{"formula": "sphalerite-type CdTe", "case": "+3% shear strain between [110] and [001]", "xc": "DFT-LDA", "remark": "without LO-TO splitting", "top zone-centre optical mode [cm^-1]": 152, "experiment": "unstrained CdTe (F-43m): highest zone-centre phonon 141 cm⁻¹ (Raman scattering)"}
{"formula": "ordered CdSe0.5Te0.5", "sg": "R-3m", "xc": "GGA-PBEsol", "electronic density of states near the Fermi level (within about 0.2 eV) [states/eV per atom]": 0.308, "mean carrier speed at the Fermi energy [10⁵ m/s]": 4.892}
{"formula": "Ca2PH", "sg": "P3m1", "xc": "vdW-DF-cx", "ΔH_f [eV per atom]": -0.91}
{"formula": "LiF", "sg": "Fm-3m", "xc": "DFT-LDA", "volume per atom [Å³/atom]": 7.4, "experiment": "volume 8.17 Å³/atom (diffraction)"}